Computed values

Al$_2$CuCo (P2$_1$) by DFT-PBEsol -> heat of formation -0.39 eV/atom
Ru$_2$TaSc (Fm$\bar{3}$m) by SevenNet-l3i5 (machine-learned potential) -> heat of formation -0.63 eV/atom
Bi$_2$S$_3$, two-dimensional crystal by r2SCAN+D3(BJ) -> EA 5.19 eV
PtAg (Pmmm), m/n superlattice, m = 3, n = 3 by DFT-PBEsol -> cell volume per atom 15.7 A^3/atom
ordered Ga$_{0.75}$Al$_{0.25}$P$_{0.5}$As$_{0.5}$ (Cm) by DFT-r2SCAN -> cell volume per atom 21.5 A^3/atom
A15 V$_3$Si (Pm$\bar{3}$n) by DFT-PBEsol -> mass density 5.922 g/cm³, average nearest-neighbour interatomic distance 2.401 Å, a-axis lattice constant 4.664 Å, Si–neighbour distance averaged over the 12 closest atoms 2.607 Å; vs measured: density = 5.67 g/cm³ (A15, fast-neutron irradiated, hydrostatic weighing), a = 4.712 Å
NiAs-type MoN (P6$_3$/mmc) by DFT-PBE -> average DOS within approximately ±0.4 eV of the Fermi level 0.491 states/eV per atom
CoRhCrMn (P4/mmm), m/n superlattice, m = 2, n = 2 by RPBE -> computed VBM–CBM gap 0.00 eV
ordered GaP$_{0.5}$As$_{0.25}$Sb$_{0.25}$ (Cm) by GFN1-xTB (tight binding) -> bulk modulus B$_0$ 62 GPa
ordered Al$_{0.5}$Ga$_{0.5}$N (P$\bar{3}$m1), m/n superlattice, m = 2, n = 2 by HSE06@PBE -> computed VBM–CBM gap 3.12 eV
GeSb$_2$Se$_4$, two-dimensional crystal, 2L, parallel, top-layer Se over bottom-layer Ge by rev-vdW-DF2 -> a-axis lattice constant 3.995 Å, average nearest-neighbour interatomic distance 2.786 Å, thickness between the outermost atoms 23.93 Å, interlayer separation d (center to center) 13.44 Å
IrAgCo$_6$ (P$\bar{6}$m2), m/n superlattice, m = 1, n = 1 by PET-OMat-S (machine-learned potential) -> cell volume per atom 12.2 A^3/atom
C, two-dimensional crystal, bilayer, parallel stacking, C above a hollow site by DFT (LDA) (remark: doubtful) -> workfunction 4.52 eV
SnHfPbBaO$_6$ (P4mm), m/n superlattice, m = 1, n = 1 by DFT-r2SCAN -> cell volume per atom 14.1 A^3/atom
Ni$_3$CuFeY (P$\bar{6}$m2) by DFT-PBEsol -> average DOS within approximately ±0.4 eV of the Fermi level 0.860 states/eV per atom, spin polarisation in the vicinity of the Fermi level -41.37 %, highest spin moment of any atom 2.391 μB
CrPI, sheet, two layers, turned 180°, P over a hollow by rev-vdW-DF2 -> total magnetic moment per atom 0.67 μB/atom
ordered MgS$_{0.25}$Se$_{0.25}$Te$_{0.5}$ (P4mm) by DFT-PBE -> heat of formation -1.02 eV/atom
CdHg2Zn3Se3S3 (Cm), 1 + 1 superlattice by mBJ -> computed VBM–CBM gap 1.31 eV
CdPb$_3$Te$_2$Se$_2$ (Cm), m/n superlattice, m = 1, n = 1 by MACE-MPA-0 (machine-learned potential) -> heat of formation -0.46 eV/atom
SnAuLu (P6$_3$mc) by DFT (LDA) -> heat of formation -0.83 eV/atom
ordered Ba$_{0.5}$Sr$_{0.5}$O$_2$ (Pmmn), m/n superlattice, m = 2, n = 2 by DFT-r2SCAN -> heat of formation -2.08 eV/atom
AlCo$_2$Ti (P4/mmm) by DFT-PBE -> heat of formation -0.55 eV/atom; vs measured: AlCo2Ti (Fm-3m): formation enthalpy = -220 kJ/mol (powder, 298 K, high-temperature direct synthesis calorimetry)
ordered CdS$_{0.5}$Te$_{0.25}$Se$_{0.25}$ (I$\bar{4}$2m) by DFT-PBE -> cell volume per atom 29.8 A^3/atom
ordered Zn$_{0.5}$Cd$_{0.5}$CO$_3$ (R32), m/n superlattice, m = 2, n = 2 by MACE-MPA-0 (machine-learned potential) -> cell volume per atom 10.9 A^3/atom